First-principles data

formula  space group  system  measured  theory  remark  result
orthorhombic mercury zinc telluride (Hg2ZnTe3)  Imm2  +2% uniaxial strain along [010]  -  DFT-PBE  -  energy relative to the unstrained cell 1.758 meV/atom; uniaxial stress, positive in tension 0.843 GPa
rhombohedral lanthanum lead hafnium oxide (La2PbHfO6)  R-3  -  -  DFT-PBEsol  -  formation energy -3.02 eV per atom
InBPAs  P3m1  -  -  DFT-PBE  -  density of states within about 0.2 eV of the Fermi level 0.066 states/eV per atom
cubic tin oxide (SnO2)  Fd-3m  -  SnO2 (P42/mnm): volume 11.91 Å³/atom (diffraction)  PBE+D3  -  volume 15.7 Å³ per atom
rhombohedral intermetallic Ni2Cu5  R-3m  -2.4% biaxial strain in the (0001) plane  -  SevenNet-0 (machine-learned potential)  -  volume 11.1 Å³ per atom
cubic BaCaYTaO6  F-43m  -  -  PBE0@PBE  -  theoretical smallest direct gap 5.897 eV
monoclinic Bi4NO4Br  C2/m  -  -  HSE06@PBE  -  theoretical band gap 1.25 eV
Sc9Ni5Ge8  Immm  -  -  DFT-PBE  -  volume 17.1 Å³ per atom
rhombohedral Hf2Cr3CN4  R-3m  -  -  SevenNet-l3i5 (machine-learned potential)  -  volume 10.2 Å³ per atom
trigonal molybdenum tin sulfide (MoSn4S10)  P-3m1  -  -  rVV10  -  formation energy -0.49 eV per atom
monoclinic Mo3ReS5Se3  Pm  -1.5% biaxial strain in the (001) plane  -  DFT-PBE  doubtful: the cell may not be fully relaxed  density of states within about 0.4 eV of the Fermi level 0.257 states/eV per atom
monoclinic ordered AlP0.5As0.5  Cm  -  -  DFT-PBEsol  -  formation energy -0.50 eV per atom